Q: What does r2SCAN+SOC give for the neutral V_{Mg} defect in Mg3RuRh2Sn3 in No. 189 (27 atoms per supercell)?
A: The density of states within about 0.4 eV of the Fermi energy is 0.490 states/eV per atom.

Task: estimate the hybrid DFT (HSE06) result for CoMg4 in No. 221.
Answer: bulk modulus B 46 GPa

Q: What does r2SCAN+D3(BJ) give for the neutral Bi_{Te} defect (site 6 of 7) in Bi5SbSe2Te7 in No. 1 (30 atoms per supercell)?
A: The calculated largest eigenvalue gap in the neighborhood of the Fermi level is 0.426 eV and the calculated HOMO-LUMO energy gap ΔEHL is 0.000 eV.

Q: What does DFT (r2SCAN) give for the (001) surface of Hf2N in No. 58 (d_slab = 9.6 Å)?
A: The surface energy σ is 2.54 J/m².

Q: What does hybrid DFT (HSE06) give for the (10-10) surface of ScPd2Sn in No. 194 (d_slab = 7.7 Å)?
A: The calculated energy band gap is 0.00 eV.
When bulk ScPd2Sn (BiF3 type, Fm-3m) is measured, the band gap is 0 eV (a metal, no gap).

Q: What does hybrid DFT (HSE06) give for the Sb_{S} defect (next to 1 In, 2 Mg and 1 Sc) in MgScInS4 in No. 74 (substituted fraction x = 1/16) (remark: doubtful: it includes the strain energy of another functional's geometry)?
A: The substitution energy is 3.59 eV.

Task: estimate the hybrid DFT (HSE06) result for In2AlNP2 in No. 44.
Answer: calculated lowest direct bandgap 0.710 eV

Q: What does DFT (PBEsol) give for the neutral V_{Mn} defect in MnAu5Cu2 in No. 55 (32-atom supercell, elemental reference states)?
A: The formation energy is 0.63 eV.

Q: What does hybrid DFT (HSE06) give for the (101) surface of LuPb2 in I4/mmm (7.3 Å film)?
A: The calculated energy band gap is 0.00 eV.

Task: estimate the PET-MAD-S 1.6 (machine-learned potential) result for Ba4Na4SeS3F4 in No. 107.
Answer: volume per atom 23.0 A^3/atom

Q: What does HSE12s give for the (100) surface of ScRuNiSi2 in No. 119 (d_slab = 5.8 Å)?
A: The WF is 4.54 eV.

Q: What does DFT (r2SCAN) give for Rb2KOCl in No. 63?
A: The volume per atom is 29.0 A^3/atom.

Q: What does vdW-DF2 give for the (001) surface of Rh6Zn5B in Immm (12.2 Å film)?
A: The calculated energy band gap is 0.00 eV.

Q: What does hybrid DFT (HSE06) give for the Pb_{Cu} defect in Cu2GeS3 in No. 44 (substituted fraction x = 1/10)?
A: The substitution energy is 1.61 eV.

Q: What does r2SCAN+rVV10 give for the (100) surface of La2TaN3O in Immm (4.0 Å film)?
A: The conduction band minimum below the vacuum level is 1.36 eV.

Q: What does DFT (r2SCAN) give for TaMo11Ir4 in No. 1 (dopants on mutually distant sites)?
A: The density of states within about 0.4 eV of the Fermi energy is 0.973 states/eV per atom and the E_int of the pair (< 0 for attraction) is 0.022 eV.

Task: estimate the mTASK result for the (111) surface of CaF2-type UN2 (d_slab = 15.1 Å).
Answer: conduction band minimum below the vacuum level 3.93 eV

Task: estimate the r2SCAN+SOC result for a neutral Ir vacancy (site 3 of 4) in Sr3YIr8 in Cm (36-atom cell).
Answer: density of states within about 0.4 eV of the Fermi energy 0.789 states/eV per atom

Q: What does optB86b-vdW give for a sheet of Cd2SnBr6 in C2/m (1 layer)?
A: The VBM depth below vacuum is 6.51 eV.

Q: What does DFT (r2SCAN) give for the Zr_{Ti} defect in Ti2RuAu in No. 123 (substituted fraction x = 1/16)?
A: The a is 3.064 angstrom, the lattice parameter c is 6.788 angstrom, the mean distance between the dopant and its 13 nearest neighbours is 2.947 angstrom and the change in average atomic volume is 1.231 %.

Q: What does DFT (PBEsol) give for the Ag_{Hg} defect in stannite Cu2HgSiTe4 (substituted fraction x = 1/5) (remark: doubtful)?
A: The substitution energy is 0.09 eV.

Task: estimate the DFT-LDA result for Ge4TeSe3 in Pm-3m.
Answer: bulk modulus B 68 GPa
In experiments on Ge4TeSe3 (alloy, P63mc), the bulk modulus is 20 GPa (synchrotron powder XRD in a diamond anvil cell).

Task: estimate the PET-OMAD-S (machine-learned potential) result for HfZr3C2 in No. 164.
Answer: Hill shear modulus 31.74 GPa, modulus of elasticity (Hill average) 87.00 GPa, elastic stiffness c11 241.5 GPa, elastic stiffness c12 63.39 GPa, elastic stiffness c13 47.31 GPa and elastic stiffness c33 212.9 GPa

Task: estimate the DFT (r2SCAN) result for KPtF6 in No. 166.
Answer: a 7.481 angstrom, lattice parameter c 7.256 angstrom, density ρ 4.932 g cm⁻³, mean nearest-neighbour distance 2.018 angstrom and average distance between K and its 12 nearest neighbours 2.857 angstrom

Task: estimate the DFT-LDA result for a sheet of Bi2Te3 in R3m (3 layers) (remark: doubtful).
Answer: VBM depth below vacuum 5.12 eV
Measurements on Bi2Te3 (R-3m) find an ionisation energy of 5.3 eV (photoemission threshold).

Task: estimate the DFT (r2SCAN) result for the neutral V_{Cu} defect in Hf4CuGa in No. 124 (24 atoms per supercell).
Answer: density of states within about 0.4 eV of the Fermi energy 0.983 states/eV per atom

Task: estimate the LAK result for the Si_{Ga} defect in Cr6GaAs in No. 200 (substituted fraction x = 1/4).
Answer: density of states within about 0.4 eV of the Fermi energy 0.706 states/eV per atom

Q: What does DFT (PBEsol) give for the (11-20) surface of La2NiTiO6 in No. 148 (d_slab = 11.1 Å) (remark: not the ground state)?
A: The maximum site-projected spin moment is 1.524 Bohr magnetons.

Task: estimate the DFT (PBEsol) result for the (100) surface of SnTe3 in No. 129 (d_slab = 11.0 Å).
Answer: WF 4.34 eV

Task: estimate the DFT-LDA result for a (100) film of WMo (about 8 Å thick).
Answer: WF 4.34 eV

Task: estimate the DFT (r2SCAN) result for Zr3Mn3Ge2Si in No. 189 (remark: doubtful).
Answer: volume per atom 16.8 A^3/atom

Q: What does rev-vdW-DF2 give for the Cd_{Ga} defect (site 1 of 3) in La2Pt3InGa4 in No. 21 (substituted fraction x = 1/12)?
A: The density of states within about 0.4 eV of the Fermi energy is 0.572 states/eV per atom.